Computed values

With DD-RSH-CAM with spin-orbit coupling, we obtain for orthorhombic Cs₂AuF (Pnma) a calculated DD-RSH-CAM direct–fundamental gap difference E_g,dir − E_g of 0.10 eV.

Calculations on YHf3N5 (Cmcm) with HSE06 yield an average volume per atom of 12.5 A^3/atom.

Calculations on hexagonal Zr₄Mn₃Fe₃Pd₂ (P6̄m2) with r2SCAN yield an average volume per atom of 16.4 A^3/atom.

Calculations on tetragonal Cu₁₁Mg₂BeInSn₅Te₂₀ (I4̄) with r²SCAN+rVV10 yield a heat of formation of -0.26 eV per atom.

Calculations on the (001) face of tetragonal Zr₄Se₅ (I4/m) with r2SCAN yield a non-dissociative H₂ adsorption energy with the r2SCAN functional of -0.19 eV.

Calculations on monoclinic KNbTe₂ (Cm) with HSE06 yield a calculated smallest direct gap of 1.13 eV and a calculated E_g (with SOC) of 0.97 eV.

Calculations on orthorhombic ZrMnAl (Cmcm) with r2SCAN yield a site magnetic moment (max.) of 3.42 μ_B, a saturation magnetization of 0.00 T, an absolute value of the spin polarization at E_F of 0.00 % and an energy advantage of parallel spin alignment over the best alternative arrangement of -67 meV per magnetic atom.

Calculations on orthorhombic CsSrMnCrN₄ (Pbcm) with r2SCAN yield a K_0 of 53 GPa.

Calculations on monoclinic Zn₅Ni₂₄MnO₃₀ (C2/m) with r²SCAN+U yield a K_0 of 207 GPa.

Calculations on CoRuOsAu2Al4 (Cmcm) with r2SCAN yield a magnetic moment per atom of 0.00 μB/atom.

Calculations on MnSc2Se2S2 (Cm) with r2SCAN yield a heat of formation of -1.76 eV per atom.

Calculations on NaLa2SbO6 (P21/c) with r2SCAN yield a G-modulus of 55 GPa and a tensile modulus of 140 GPa.

With HSE06, we obtain for NaBiO3 (P-31c) an average volume per atom of 14.7 A^3/atom. When NaBiO3 (R-3) is measured, the volume is 14.31 Å³/atom (diffraction).

Calculations on the (001) surface of ScPt5Ge (P4/mmm) with r2SCAN yield a specific surface energy of 1.61 J/m².

With r2SCAN, we obtain for the (221) surface of Li3AlAs2 (Cmce) a VBM depth below vacuum of 4.07 eV.

With r2SCAN, we obtain for triclinic Hf₉Ta₇N₂₄ (P1̄) a magnetic moment per atom of 0.00 μB/atom.